First-principles data

1. Cr2SeTe (space group P-3m1): DFT-PBEsol average DOS within approximately ±0.2 eV of the Fermi level 0.562 states/eV per atom, electron spin polarization in an energy window around EF 48.92 %, largest atomic spin magnetic moment 3.605 Bohr magnetons
2. Fe7Pt4Ni3 (space group Pm): DFT-PBE (remark: doubtful: it includes the strain energy of another functional's geometry) enthalpy of formation -0.17 eV per atom
3. Sn4C3Ge (space group P3m1): rVV10 volume per atom 19.7 A^3/atom
4. ZnHfO3 (space group R3c): LDA+U (remark: doubtful) mh* (harmonic average over directions) 1.714 m₀
5. SrSc2NbO6 (space group R32), at 3 GPa: BLYP calculated E_gap 0.00 eV
6. Ti3Co2NiSi3 (space group Amm2), under biaxial strain of +0.75% in the (001) plane: DFT-PBE average DOS within approximately ±0.2 eV of the Fermi level 0.773 states/eV per atom, ΔE vs. the undeformed cell 1.477 meV per atom, mean in-plane stress σ∥ (positive = tensile) 2.508 GPa
7. Sn5C4Ge (space group P3m1): TPSS average DOS within approximately ±0.2 eV of the Fermi level 0.344 states/eV per atom
8. Sn2PbSi (space group Pmm2), -1.5% biaxial strain in the (001) plane: DFT (LDA) ΔE vs. the undeformed cell 3.594 meV per atom, mean in-plane stress σ∥ (positive = tensile) -1.307 GPa
9. LiAlTi2O6 (space group Pmm2), at 9 GPa: DFT-PBE calculated lowest direct bandgap 1.555 eV
10. KBr (space group Fm-3m), at the lattice parameters of RbBr: DFT-PBE calculated E_gap 4.01 eV [expt.: unstrained KBr (NaCl structure, Fm-3m): band gap 7.5 eV (approximate value)]
11. RuCoSi4 (space group R-3m): MS2 average DOS within approximately ±0.2 eV of the Fermi level 0.341 states/eV per atom
12. Y3Sc2AlN6 (space group Cm): DFT-PBEsol enthalpy of formation -1.74 eV per atom
13. TaZrS4 (space group P2/m): DFT-PBE calculated E_gap 0.00 eV
14. Li4NaF5 (space group I4/mmm): DFT-PBEsol (remark: doubtful) mh* (harmonic average over directions) 2.259 m₀
15. Sn4Pb4C5Ge3 (space group P3m1): DFT-r2SCAN (remark: doubtful: it includes the strain energy of another functional's geometry) enthalpy of formation 0.94 eV per atom
16. HfZr2CN2 (space group C2), C2 chemical order, 56% hetero-pairs: PET-OMAD-S (machine-learned potential) enthalpy of formation -1.69 eV per atom
17. ScGaAl2N4 (space group P-42m): GLLB-SC electron band mass 0.30 m₀
18. stishovite (SiO2) (space group P42/mnm): DFT-PBE length of lattice vector a 4.229 Å, unit-cell parameter c 2.689 Å, ρ 4.147 g cm⁻³, average distance from each atom to its closest neighbor 1.773 Å [expt.: a = 4.179, c = 2.665 Å (stishovite, 298 K, X-ray diffraction), density 4.28 g/cm³ (stishovite, ambient conditions)]
19. GeBi2S2Te2 (space group I-4m2), at 2 GPa: DFT-PBEsol volume per atom 27.9 A^3/atom
20. HfNbN2 (space group P-6m2): DFT-PBEsol C13 161.1 GPa, C33 607.5 GPa, C44 146.9 GPa, polycrystalline Poisson's ratio ν (Hill average) 0.260, polycrystalline longitudinal elastic wave velocity vl 6.870 km s⁻¹, aggregate shear-wave velocity VS 3.912 km s⁻¹
21. W3MoS4Se4 (space group P3m1): GFN1-xTB (tight binding) volume per atom 18.0 A^3/atom
22. MgZnO2 (space group P-4m2): GW (G0W0 from LDA) calculated E_gap 3.94 eV [expt.: MgZnO2 (alloy, P63mc): band gap 4.5 eV (film)]
23. Al2TeSe (space group R3m): DFT (LDA) C13 11.24 GPa, C33 31.04 GPa, C44 8.08 GPa, polycrystalline Poisson's ratio ν (Hill average) 0.256
24. hexagonal WSi2 (space group P6222), under biaxial strain of -2.4% in the (0001) plane: DFT-HSE06 calculated lowest direct bandgap 1.151 eV
25. Sr2Br3I (space group P-6m2): DFT-PBEsol mh* (harmonic average over directions) 2.743 m₀
26. rock-salt RbH (space group Fm-3m), +0.75% biaxial strain in the (001) plane: PET-MAD-S 1.6 (machine-learned potential) (remark: without LO-TO splitting) maximum zone-center phonon frequency (no LO-TO splitting) 448 1/cm
27. CaCoNiAs2 (space group I-4m2), under biaxial strain of +2% in the (110) plane: DFT-PBE average DOS within approximately ±0.2 eV of the Fermi level 0.728 states/eV per atom, electron spin polarization in an energy window around EF -28.45 %, largest atomic spin magnetic moment 0.709 Bohr magnetons
28. TiTa2Al9 (space group Fmmm), +1.5% biaxial (001) strain at constant perpendicular cell length: PET-OMat-S (machine-learned potential) ΔE vs. the undeformed cell 6.817 meV per atom, mean in-plane stress σ∥ (positive = tensile) 4.431 GPa
29. monoclinic ZrO2, under biaxial strain of -1.6% in the (010) plane: rev-vdW-DF2 calculated E_gap 3.70 eV [expt.: unstrained ZrO2 (P21/c): band gap 5.5 eV]
30. Au (space group Fm-3m): DFT-PBE average DOS within approximately ±0.2 eV of the Fermi level 0.286 states/eV per atom, average Fermi velocity 13.59 10⁵ m/s, Hill-averaged shear modulus GH 23.46 GPa, polycrystalline Young's modulus (Hill) 66.68 GPa, C11 156.3 GPa, C12 134.2 GPa [expt.: shear modulus 28 GPa (fcc, 293 K), Young's modulus 74.5 GPa (fcc), C11 196 GPa (single crystal), C12 159 GPa (fcc)]
31. Mg3SSe2 (space group I-4m2): AM05 (remark: doubtful) mh* (harmonic average over directions) 0.609 m₀
32. Mg2Zn3Se2Te3 (space group R3m): PET-OMAD-S (machine-learned potential) Hill-averaged shear modulus GH 17.97 GPa, polycrystalline Young's modulus (Hill) 47.76 GPa, C11 74.24 GPa, C12 33.95 GPa, C13 29.76 GPa, C33 82.24 GPa